According to PET-MAD-S 1.6 (machine-learned potential), Rb2CuAgZn2S4 (C2/m, #12) has a shear modulus (VRH average) of 9.29 GPa, an isotropic Young's modulus in the Voigt–Reuss–Hill (VRH) scheme of 24.71 GPa, a maximum zone-centre phonon frequency ω_max of the modelled cell of 392.2 cm⁻¹, a ΔH_mix relative to RbAgZnS2 (Cmme) and RbCuZnS2 (Cmme) of -1.545 meV atom⁻¹, a Poisson's ratio (Voigt–Reuss–Hill average) of 0.330 and a longitudinal wave speed cL in a polycrystal of 2.980 km s⁻¹.

According to MACE-MPA-0 (machine-learned potential), HfTaN (P4/nmm, #129) has a shear modulus (VRH average) of 116.0 GPa, an isotropic Young's modulus in the Voigt–Reuss–Hill (VRH) scheme of 302.6 GPa, an elastic stiffness constant C11 of 367.1 GPa, an elastic stiffness constant C12 of 171.8 GPa, an elastic stiffness constant C13 of 199.8 GPa and an elastic stiffness constant C33 of 475.4 GPa.

According to EAM (force field), NiAg8 (I4/mmm, #139) has a shear modulus (VRH average) of 35.10 GPa, an isotropic Young's modulus in the Voigt–Reuss–Hill (VRH) scheme of 95.31 GPa, an elastic stiffness constant C11 of 168.8 GPa, an elastic stiffness constant C12 of 65.86 GPa, an elastic stiffness constant C13 of 99.32 GPa and an elastic stiffness constant C33 of 137.5 GPa.

According to PET-OMat-S (machine-learned potential), Cd3Zn2Se3TeS (Cm, #8) has a shear modulus (VRH average) of 18.98 GPa, an isotropic Young's modulus in the Voigt–Reuss–Hill (VRH) scheme of 50.06 GPa, a maximum zone-centre phonon frequency ω_max of the modelled cell of 270.6 cm⁻¹, a ΔH_mix relative to Cd3Zn2Se3Te2 (Cm) and Cd3Zn2Se3S2 (Cm) of 11.76 meV atom⁻¹, a Poisson's ratio (Voigt–Reuss–Hill average) of 0.319 and a longitudinal wave speed cL in a polycrystal of 3.702 km s⁻¹.

According to PET-OMat-S (machine-learned potential), AuBS2 (P2_1, #4) has a shear modulus (VRH average) of 27.26 GPa, an isotropic Young's modulus in the Voigt–Reuss–Hill (VRH) scheme of 69.52 GPa, a maximum zone-centre phonon frequency ω_max of the modelled cell of 763.9 cm⁻¹, a Poisson's ratio (Voigt–Reuss–Hill average) of 0.275, a longitudinal wave speed cL in a polycrystal of 3.785 km s⁻¹ and a vt (polycrystal) of 2.108 km s⁻¹.

At the SevenNet-0 (machine-learned potential) level, LuScAg4O8 (I-4) shows a shear modulus (VRH average) of 42.72 GPa, an isotropic Young's modulus in the Voigt–Reuss–Hill (VRH) scheme of 115.3 GPa, a maximum zone-centre phonon frequency ω_max of the modelled cell of 560.5 cm⁻¹, a ΔH_mix relative to ScAg2O4 (I41/a) and LuAg2O4 (I41/a) of 1.111 meV atom⁻¹, a Poisson's ratio (Voigt–Reuss–Hill average) of 0.349 and a longitudinal wave speed cL in a polycrystal of 4.892 km s⁻¹.

According to PET-OMat-S (machine-learned potential), Cd4MgZnS6 (P1, #1) has a shear modulus (VRH average) of 20.17 GPa, an isotropic Young's modulus in the Voigt–Reuss–Hill (VRH) scheme of 54.01 GPa, a maximum zone-centre phonon frequency ω_max of the modelled cell of 334.7 cm⁻¹, a ΔH_mix relative to Cd2MgS3 (Cc) and Cd2ZnS3 (Cc) of 1.355 meV atom⁻¹, a Poisson's ratio (Voigt–Reuss–Hill average) of 0.339 and a longitudinal wave speed cL in a polycrystal of 4.474 km s⁻¹.

At the PET-OMat-S (machine-learned potential) level, TlAsTe2 (R3m, #160) shows a shear modulus (VRH average) of 14.28 GPa, an isotropic Young's modulus in the Voigt–Reuss–Hill (VRH) scheme of 37.25 GPa, an elastic stiffness constant C11 of 49.40 GPa, an elastic stiffness constant C12 of 20.72 GPa, an elastic stiffness constant C13 of 24.19 GPa and an elastic stiffness constant C33 of 48.79 GPa.

At the PET-OMat-S (machine-learned potential) level, V4Pd3AuNi16 (P-43m) shows a shear modulus (VRH average) of 96.71 GPa, an isotropic Young's modulus in the Voigt–Reuss–Hill (VRH) scheme of 248.6 GPa, a maximum zone-centre phonon frequency ω_max of the modelled cell of 435.4 cm⁻¹, a ΔH_mix relative to VPdNi4 (F-43m) and VAuNi4 (F-43m) of -1.671 meV atom⁻¹, a Poisson's ratio (Voigt–Reuss–Hill average) of 0.285 and a longitudinal wave speed cL in a polycrystal of 5.800 km s⁻¹.

According to PET-OMat-S (machine-learned potential), Sr4Pd8Bi3Sb (Fmm2, #42) has a shear modulus (VRH average) of 15.66 GPa, an isotropic Young's modulus in the Voigt–Reuss–Hill (VRH) scheme of 41.25 GPa, a maximum zone-centre phonon frequency ω_max of the modelled cell of 173.3 cm⁻¹, a ΔH_mix relative to SrPd2Bi (Pmmn) and SrPd2Sb (Pmmn) of 0.312 meV atom⁻¹, a Poisson's ratio (Voigt–Reuss–Hill average) of 0.317 and a longitudinal wave speed cL in a polycrystal of 2.688 km s⁻¹.

At the SevenNet-l3i5 (machine-learned potential) level, strontium carbonate (P2_1/m, #11) shows a shear modulus (VRH average) of 23.59 GPa, an isotropic Young's modulus in the Voigt–Reuss–Hill (VRH) scheme of 62.07 GPa, a Poisson's ratio (Voigt–Reuss–Hill average) of 0.316, a longitudinal wave speed cL in a polycrystal of 4.996 km s⁻¹, a vt (polycrystal) of 2.592 km s⁻¹ and a Debye temperature derived from elastic moduli of 358.7 K. In the lab, SrCO3 (Pnma) shows a shear modulus of 31 GPa (Brillouin scattering), a longitudinal speed of sound of 5.3 km/s (isotropic average from Brillouin elastic constants) and a transverse speed of sound of 2.8 km/s (isotropic average from Brillouin elastic constants).

At the PET-MAD-S 1.6+D3(BJ) (machine-learned potential) level, H6SeSBr2 (R3m, #160) (remark: doubtful: it relaxed to a cell whose proportions differ from the given one's by over 8%) shows a shear modulus (VRH average) of 6.24 GPa, an isotropic Young's modulus in the Voigt–Reuss–Hill (VRH) scheme of 16.42 GPa, an elastic stiffness constant C11 of 33.75 GPa, an elastic stiffness constant C12 of 15.16 GPa, an elastic stiffness constant C13 of 13.20 GPa and an elastic stiffness constant C33 of 11.80 GPa.